Calculated properties

Formula & Space group & System & Theory & Remark & Result & measured \\
\hline
rhombohedral ordered In0.4Al0.6P0.6Sb0.4 & R3m & - & PET-OMAD-S (machine-learned potential) & - & lowest zone-center optical phonon frequency (negative if imaginary) 28.98 cm-1 & - \\
monoclinic InMg2Zr & C2/m & - & r²SCAN & - & volume per atom 21 Å³ per atom & - \\
tetragonal ordered BeSn0.5Si0.5As2 & I-4 & biaxially strained by +1.6% in the (110) plane & HSE & - & cell length c 11.13 Å; mass density 4.599 g/cm³; mean nearest-neighbour (NN) spacing 2.330 Å; shortest center-to-vertex distance in the Si coordination polyhedron 2.388 Å; maximum first-shell Si–neighbour separation r_max 2.403 Å; strain perpendicular to the (110) plane -0.676 % & - \\
tetragonal AsSc2Se & P4/mmm & - & TPSS & - & volume per atom 20 Å³ per atom & - \\
tetragonal CuLaScSi2 & I-4m2 & - & HSE12s+SOC & - & theoretical bandgap energy 0.0 eV & - \\
Ti2VSi3 & Amm2 & - & PET-OMat-S (machine-learned potential) & - & ΔHf -0.5 eV atom⁻¹ & - \\
La2AgSn3 & Cm & - & GGA-PBEsol & - & lowest zone-center optical phonon frequency (negative if imaginary) 57.13 cm-1; λe-ph 0.379; electronic mean free path at T = 300 K 4.447 nm & - \\
Ca2V2O7 & C2/m & - & r²SCAN & doubtful & effective mass of electrons 2.08 m_0 & - \\
tetragonal AsPd2SiSr & I4mm & constrained to the SrPd2SiP lattice & r²SCAN & - & lowest zone-center optical phonon frequency (negative if imaginary) 89.03 cm-1 & - \\
Al2STe2 & Imm2 & - & MACE-MPA-0 (machine-learned potential) & - & volume per atom 30 Å³ per atom & - \\
triclinic Cd2Hg4S3Se2Te & P1 & - & GGA-PBEsol & - & Hill shear modulus 14.58 GPa; E_Hill 40.06 GPa; highest zone-center phonon frequency of the computed cell 273.1 cm-1; formation energy referenced to the Cmc21 phases of CdHg2S2Se and CdHg2Te2Se 8.261 meV atom⁻¹; νH 0.374; longitudinal sound speed in the polycrystalline material 3.208 km/s & - \\
triclinic ordered PtI0.75Br1.25 & P1 & - & GGA-PBEsol & - & volume per atom 29 Å³ per atom & - \\
monoclinic Ag3AlIn2Te6 & C2 & - & r²SCAN & - & harmonic average of the effective mass of holes over crystal directions 0.178 m_0 & - \\
monoclinic I2InRb & C2/c & - & PET-OMat-S (machine-learned potential) & - & ΔHf -1.1 eV atom⁻¹ & - \\
trigonal CsO8S2Y & P-3m1 & - & DFT-LDA & doubtful & harmonic average of the effective mass of holes over crystal directions 3.510 m_0 & - \\
Al4SiC4 & P63mc & - & GGA-PBEsol & - & theoretical bandgap energy 1.0 eV & band gap = 2.5 eV (hexagonal wurtzite-type Al4SiC4, phase modulated spectroscopic ellipsometry) \\